Calculated properties

| Crystal | Symmetry | observed | Theory | MLIP-relaxed volume (no DFT relaxation) [A^3/atom] | Formation energy from a machine-learning potential on its own relaxed structure without DFT relaxation [eV atom⁻¹] | ML-potential decomposition energy (negative if stable, structure relaxed by the potential and not by DFT) [meV per atom] |
|---|---|---|---|---|---|---|
| BaMnO2 | Cmce | - | a learned potential, on a structure that the potential relaxed and DFT didn't | 16.67 | -2.441 | 56 |
| triclinic Cs₃PdAuO₄ | P1̄ | - | a learned potential, on a structure that the potential relaxed and DFT didn't | 26.32 | -1.007 | 41 |
| KCrF3 | C2/m | volume 14.55 Å³/atom (diffraction) | a learned potential, on a structure that the potential relaxed and DFT didn't | 14.26 | -2.856 | 12 |
| cubic BaOs₂O₆ | Fd3̄m | - | a learned potential, on a structure that the potential relaxed and DFT didn't | 13.90 | -1.509 | 106 |
| Ba2CrF6 | C2/m | - | a learned potential, on a structure that the potential relaxed and DFT didn't | 17.01 | -3.596 | 116 |
| hexagonal Ca₂GaTi₂F₁₅ | P6₃/m | - | a learned potential, on a structure that the potential relaxed and DFT didn't | 14.32 | -3.558 | 84 |
| cubic LiCoIn₂ | Fm3̄m | - | a learned potential, on a structure that the potential relaxed and DFT didn't | 15.83 | -0.147 | 46 |
| tetragonal Ru₂VSb | I4/mmm | - | a learned potential, on a structure that the potential relaxed and DFT didn't | 14.82 | -0.216 | 80 |